First-principles data

[PBEsol] SnInRhCa [Cmc2₁], external pressure of 2 GPa: atomic volume = 21.1 Å³/atom
[MEAM (force field)] 21R-SiC: atomic volume = 10.4 Å³/atom; vs experiment: SiC (P3m1): volume = 10.34 Å³/atom (diffraction)
[SevenNet-0 (machine-learned potential)] V2FeIr9 [P4/mmm] (remark: not the ground state): atomic volume = 14.0 Å³/atom
[r2SCAN] Sn₃In₃Pd₄ [P3m1]: atomic volume = 21.3 Å³/atom
[PBEsol] VTi₃B₄ [Cm], uniaxial strain ∥ [100]: +1.5%: atomic volume = 10.1 Å³/atom
[r2SCAN] Cd₂NiY₃ [P3̄m1]: atomic volume = 23.7 Å³/atom
[r2SCAN] ordered Ta₀.₅Nb₀.₅W₀.₅Mo₀.₅ [Cmmm]: atomic volume = 16.8 Å³/atom
[r2SCAN] TiAlCuSe₄ [I4̄]: atomic volume = 24.3 Å³/atom
[r2SCAN] Cu6Ge [R-3m], at 4 GPa: atomic volume = 11.7 Å³/atom
[r2SCAN] In₃Ti₂Hf₃ [Immm]: atomic volume = 20.4 Å³/atom
[SevenNet-0 (machine-learned potential)] Cs₂N₃Cl [P4/mbm]: atomic volume = 27.9 Å³/atom
[HSE06] Al₃Cu₃Co [R3m] (remark: doubtful): atomic volume = 13.2 Å³/atom